Simulation summary

Pt2Ir2SiGe3 in Pm, no. 6 / DFT-PBE / volume per atom: 16.0 Å3/atom
MgZnO2 in Pmc21, +3% uniaxial strain along [100] / rigid-ion Morse (force field) / volume per atom: 11.9 Å3/atom
Sn3PbS4 in Pm-3m, no. 221 / rev-vdW-DF2 / volume per atom: 26.0 Å3/atom
PbZrO3 in Amm2, no. 38, -1% uniaxial strain along [010] / PET-OMat-S (machine-learned potential) / volume per atom: 14.9 Å3/atom [measured: unstrained PbZrO3 (Amm2): volume 14.36 Å³/atom (diffraction)]
Fe7Ru in P-6m2, no. 187, at 16 GPa / PET-OMat-S (machine-learned potential) / volume per atom: 10.1 Å3/atom
β-quartz SiO2, at 6 GPa / DFT-PBEsol / volume per atom: 13.3 Å3/atom [measured: SiO2 (P6222) at ambient pressure: volume 13.23 Å³/atom (diffraction)]
Al3SbAs2 in P3m1, no. 156 / DFT (LDA) / volume per atom: 24.3 Å3/atom
CdB2CGe in Ima2, no. 46, at 9 GPa / MACE-MPA-0 (machine-learned potential) / volume per atom: 12.8 Å3/atom